DFT results

crystal, symmetry, system, method, remark, result, observed
orthorhombic PbBr2, -, -, r2SCAN+rVV10, -, V/N 30.7 Å³/atom, volume 30.32 Å³/atom (diffraction)
rhombohedral CsICl2, "R-3m, no. 166", -, HSE06+D3, -, magnetic moment 0.00 μB per atom, -
FeCoSi4, P4/mmm, -, r2SCAN, -, formation energy -0.23 eV atom⁻¹, -
orthorhombic Ca2CdP2, "Cmc2_1, no. 36", -, r2SCAN, -, hole effective mass in the lightest direction 0.24 m_0; largest principal effective mass of holes 1.55 m_0; hole DOS mass 0.63 m_0; vertical energy spacing from the valence band edge to the next band below 0.15 eV; smallest energy separation to the next band among states near the valence band maximum 0.09 eV; energy separation between the VBM and the opposite-spin valence band edge 0.00 eV, -
tetragonal LiCu2NbS4, "P-42m, no. 111", -, HSE06, -, calculated band gap 2.32 eV, -
LiDyPdBi, F-43m, -, r2SCAN, 4f levels left out, calculated band gap 0.00 eV, -
AgAuS, C2/m, -, "r2SCAN, on the structure from PBEsol, of the electrons alone, at long wavelengths", -, refractive index n (r2SCAN) 3.162; optical birefringence from the r2SCAN functional 0.065, -
monoclinic Mg3W2TeO12, "P2/c, no. 13", element: Te, "r2SCAN, harmonic", -, "lowest zone-center optical phonon frequency from r2SCAN (imaginary modes shown as negative) 73 1/cm; max. phonon frequency at q = 0 (r2SCAN, without NAC) 921 1/cm; r2SCAN minimum phonon frequency ω_min over cell-doubling modes (< 0 if imaginary) 39 1/cm; r2SCAN most negative phonon frequency (0 if no imaginary modes) 0 1/cm; max. phonon freq. (r2SCAN) 934 1/cm; r2SCAN phonon frequency averaged over all modes 415 1/cm", -
tetragonal LaAgBi2, "P4/nmm, no. 129", -, r2SCAN+rVV10, -, degree of current spin polarization (negative when minority-spin dominated) 0.0 %, -
tetragonal BaCrS2, "P4/nmm, no. 129", -, r2SCAN, -, density ρ 4.32 g/cm^3; energy above the convex hull of competing phases 14 meV atom⁻¹; cohesive energy 4.52 eV atom⁻¹; DOS at the Fermi level 0.09 per eV per atom, -
monoclinic PNO4, "P2_1/c, no. 14", -, r2SCAN+rVV10, -, density ρ 2.34 g/cm^3; energy above the convex hull of competing phases 60 meV atom⁻¹; cohesive energy 4.58 eV atom⁻¹, -
tetragonal Sr3WN4, "P-42_1c, no. 114", "gap: own, wavelength: 589, thickness: 500", "r2SCAN with independent particles and r2SCAN's gap, where absorption reaches 1 per μm", "by direct transitions alone, 0.22 eV above the indirect gap", absorption onset (α = 1 μm⁻¹) 2.73 eV, -